Calculated properties

Within DFT-r2SCAN, Au2TiAl (space group Fm-3m) (remark: has imaginary modes; without LO-TO splitting) is found to have a highest zone-center phonon frequency of 222 cm-1.
Within DFT-r2SCAN, PbBiO(PO4) (space group P-1) (remark: without LO-TO splitting) is found to have a highest zone-center phonon frequency of 1018 cm-1.
CaMn4O6 (space group P2_1) was studied in r2SCAN+U (remark: without LO-TO splitting), where its highest zone-center phonon frequency equals 695 cm-1.
Within DFT-r2SCAN, BaGd2PtO5 (space group P4/mbm) (remark: without LO-TO splitting) is found to have a highest zone-center phonon frequency of 725 cm-1.
SrLaAgTeSe2 (space group Cmcm) was studied in r2SCAN+rVV10 (remark: without LO-TO splitting), where its highest zone-center phonon frequency equals 174 cm-1.
Within DFT-r2SCAN, Sr2CoPN (space group P2_1/m) (remark: without LO-TO splitting) is found to have a highest zone-center phonon frequency of 718 cm-1.
MnP-type iron arsenide was studied in DFT-r2SCAN (remark: without LO-TO splitting), where its highest zone-center phonon frequency equals 309 cm-1.
Within DFT-r2SCAN, Pb3(AsO4)2 (lead(II) arsenate) (space group R-3m) (remark: has imaginary modes; without LO-TO splitting) is found to have a highest zone-center phonon frequency of 839 cm-1.
β′-arsenic telluride (space group P2_1/m) was studied in r2SCAN+rVV10 (remark: has imaginary modes; without LO-TO splitting), where its highest zone-center phonon frequency equals 207 cm-1. As measured, As2Te3 (alpha, monoclinic, C2/m) has a highest zone-centre phonon of 200 cm⁻¹ (powder, 300 K, Raman spectroscopy).
BaMnH9 (space group P63/mmc) was studied in DFT-r2SCAN (remark: without LO-TO splitting), where its highest zone-center phonon frequency equals 2080 cm-1.
CrWO4 (space group Cmmm) was studied in r2SCAN+U (remark: without LO-TO splitting), where its highest zone-center phonon frequency equals 822 cm-1.
NiCN2 (nickel carbodiimide) (space group P6_3/mmc) was studied in DFT-r2SCAN (remark: without LO-TO splitting), where its highest zone-center phonon frequency equals 2142 cm-1. Experiment gives it a highest zone-centre phonon of 2040 cm⁻¹ (powder, infrared absorption in KBr).
C2H7NS (space group Cc) was studied in r2SCAN+rVV10 (remark: without LO-TO splitting), where its highest zone-center phonon frequency equals 3088 cm-1.
Bi2O2(TeO3) (space group Aem2) was studied in r2SCAN+rVV10 (remark: without LO-TO splitting), where its highest zone-center phonon frequency equals 766 cm-1. In experiments on Bi2O2(TeO3) (Aem2), the highest zone-centre phonon is 762 cm⁻¹ (nanostructure, 20 nm, Raman).
Within r2SCAN+U, Pb2CoTeO6 (space group R-3) (remark: has imaginary modes; without LO-TO splitting) is found to have a highest zone-center phonon frequency of 704 cm-1.
Within r2SCAN+rVV10, C4H8Cl2NpO3 (space group C2/c) (remark: without LO-TO splitting) is found to have a highest zone-center phonon frequency of 3139 cm-1.